Task: estimate the r2SCAN result for trigonal ordered In<sub>0.75</sub>Ga<sub>0.25</sub>P (P3m1) (+1% uniaxial strain along [1-100]).
Answer: atomic volume 24.5 A^3/atom

Task: estimate the r2SCAN result for orthorhombic ordered Mg<sub>0.4</sub>Cd<sub>0.2</sub>Zn<sub>0.4</sub>Te (Imm2).
Answer: atomic volume 31.9 A^3/atom

Task: estimate the PET-MAD-S 1.6 (machine-learned potential) result for orthorhombic CuHgSBr (Pmma) (+2% biaxial strain in the (100) plane).
Answer: atomic volume 24.5 A^3/atom
Measurements on unstrained CuHgSBr (Pmma) find a volume of 23.77 Å³/atom (diffraction).

Q: What does MACE-MPA-0 (machine-learned potential) give for hexagonal Nb<sub>6</sub>AlSiC<sub>4</sub> (P-6m2)?
A: The atomic volume is 13.4 A^3/atom.

Q: What does PET-OMat-S (machine-learned potential) give for trigonal Sn<sub>6</sub>C<sub>5</sub>Ge (P3m1)?
A: The atomic volume is 18.2 A^3/atom.

Task: estimate the r2SCAN+D3(BJ) result for β-MgCl<sub>2</sub> (P-3m1).
Answer: atomic volume 22.0 A^3/atom
In experiments on MgCl2 (P-3m1), the volume is 22.68 Å³/atom (diffraction).

Q: What does vdW-DF-cx give for tetragonal MgPbO<sub>2</sub> (P4mm) (remark: doubtful: it relaxed to a cell whose proportions differ from the given one's by over 8%)?
A: The atomic volume is 16.4 A^3/atom.

Q: What does PET-OMat-S (machine-learned potential) give for tetragonal ordered Ba<sub>0.5</sub>Ca<sub>0.5</sub>TiO<sub>3</sub> (P4/mmm) (-1.2% biaxial strain in the (110) plane)?
A: The atomic volume is 12.2 A^3/atom.

Task: estimate the r2SCAN result for tetragonal Ba<sub>2</sub>YCu<sub>3</sub>O<sub>8</sub> (P4/mmm).
Answer: atomic volume 12.3 A^3/atom

Q: What does PBE give for SmZnSi (P4/nmm)?
A: The atomic volume is 21.0 A^3/atom.

Q: What does PBE give for rhombohedral ordered Ga<sub>0.5</sub>In<sub>0.5</sub>N (R3m)?
A: The atomic volume is 13.9 A^3/atom.

Task: estimate the PBEsol result for TiCoCu2Al8 (P422).
Answer: atomic volume 15.0 A^3/atom

Task: estimate the GFN1-xTB (tight binding) result for trigonal SnSi<sub>5</sub> (P3m1) (+2.4% biaxial strain in the (0001) plane).
Answer: atomic volume 24.3 A^3/atom

Q: What does AM05 give for orthorhombic TiSi (Cmmm) (+0.8% biaxial strain in the (010) plane)?
A: The atomic volume is 14.1 A^3/atom.

Q: What does r2SCAN give for trigonal K<sub>3</sub>ClI<sub>2</sub> (P-3m1) (-1.2% biaxial strain in the (11-20) plane)?
A: The atomic volume is 39.1 A^3/atom.

Task: estimate the LDA result for α-GeSe (Pnma) (-4.5% uniaxial strain along [001]).
Answer: atomic volume 21.2 A^3/atom
When unstrained GeSe (Pnma) is measured, the volume is 22.57 Å³/atom (diffraction).